Calculated properties

| Formula | Symmetry | Case | measured | Method | Remark | Result |
|---|---|---|---|---|---|---|
| MnPbSeTe | P4mm, #99 | - | - | r2SCAN+rVV10 | not the ground state | νH 0.310; speed of sound (longitudinal, polycrystalline) 3.220 km s⁻¹; speed of sound (shear waves, polycrystal) 1.691 km s⁻¹; ΘD (elastic) 184.7 K |
| MgTlBiCl₆ | P312, #149 | (112̄0) biaxial strain, ε = -2.4% | - | N12 | - | average high-frequency dielectric constant 3.346; direction-averaged n(0) 1.829 |
| CaAuCu₄ | F4̄3m, #216 | - | - | DFT-PBEsol | - | lowest zone-center optical phonon frequency (negative if imaginary) 79.05 1/cm; λ 0.273; conduction-electron mean free path at 300 K 11.80 nm |
| Al₂B₄N₃P₃ | C222, #21 | uniaxial [100] strain of -1.5% | - | DFT-PBEsol | without LO-TO splitting | highest optical phonon frequency at Γ 896 1/cm |
| Cs₂La₂SSe₃ | P3m1, #156 | (0001) biaxial strain, ε = +0.75% | - | PET-MAD-S 1.6 (machine-learned potential) | - | volume 35.4 Å³ per atom |
| YSc₃InN₅ | Imm2, #44 | - | - | DFT-PBEsol | - | effective mass of electrons 0.29 m₀ |
| hexagonal LiO | P63/mmc | -1% biaxial strain in the (11-20) plane | unstrained LiO (P63/mmc): volume = 8.37 Å³/atom (diffraction) | PET-OMat-S+D3(BJ) (machine-learned potential) | - | volume 7.7 Å³ per atom |
| Cd2Mg5Te7 | R3m | - | - | DFT-PBEsol | - | ΔHf -0.70 eV atom⁻¹ |
| Ni₃Sn₄ | C2/m, #12 | - | - | DFT-r2SCAN | - | distance from nickel to the closest atom in its first coordination shell 2.533 Å; maximum distance from Ni to its first-shell neighbors 2.747 Å |
| ZrNiCuAl | P6̄m2, #187 | - | - | HSEsol | doubtful: it includes the strain energy of another functional's geometry | relative energy E_rel (reference: F4̄3m structure) 28.86 meV/atom |
| NbAsP | P4/nmm, #129 | - | - | DFT-HSE06 | doubtful: it includes the strain energy of another functional's geometry | ΔHf -0.63 eV atom⁻¹ |
| ordered Sn₀.₂Ge₀.₈ | R3m, #160 | uniaxial [0001] strain of -0.8% | - | PET-OMat-S (machine-learned potential) | without LO-TO splitting | highest optical phonon frequency at Γ 268 1/cm |
| HgBr₃ | C2, #5 | - | - | DFT-PBEsol | doubtful | volume 35.9 Å³ per atom |
| Sr2CdO3 | Immm | on the lattice of Ca2CdO3 | - | DFT-r2SCAN | - | computed lowest direct band-gap energy E_dir 3.515 eV |
| Ti₂NbMg | P4/mmm, #123 | at the lattice parameters of Ti₂NbIn | - | DFT (LDA) | - | density of states within about 0.2 eV of the Fermi energy 1.286 states/eV per atom; mean Fermi velocity ⟨vF⟩ 2.641 10⁵ m/s |
| zincblende beryllium telluride | - | (110) biaxial strain, ε = +2.4% | - | PET-OMAD-S (machine-learned potential) | - | strain energy Es 10.22 meV/atom; ⟨σ∥⟩ (tension positive) 2.985 GPa |
| Li2CdSnTe2Se2 | Fmm2 | - | - | DFT-HSE06 | - | volume 29.4 Å³ per atom |
| CdMg3O4 | P-4m2 | - | - | DFT-PBEsol | without LO-TO splitting | highest optical phonon frequency at Γ 612 1/cm |
| C2Cl4S2 | P21/c | at 6 GPa | - | DD-RSH-CAM | - | computed lowest direct band-gap energy E_dir 4.929 eV |
| TaRhAl | Imma, #74 | - | - | DFT-PBEsol | - | bulk elastic modulus 219 GPa |
| InGa₂BP₄ | R3m, #160 | - | - | DFT (LDA) | - | ΔHf -0.13 eV atom⁻¹ |
| HfZrSbN | P6̄m2, #187 | - | - | MACE-MPA-0 (machine-learned potential) | - | elastic stiffness coefficient c44 95.27 GPa; νH 0.328; speed of sound (longitudinal, polycrystalline) 5.173 km s⁻¹; speed of sound (shear waves, polycrystal) 2.619 km s⁻¹; ΘD (elastic) 339.0 K |
| Zn4P2IBr | I-4 | - | - | HLE17 | - | directionally averaged hole effective mass (harmonic mean) 0.876 m₀ |
| HfAl₂ | P6/mmm, #191 | - | - | PBEsol+SOC | - | density of states within about 0.2 eV of the Fermi energy 0.451 states/eV per atom |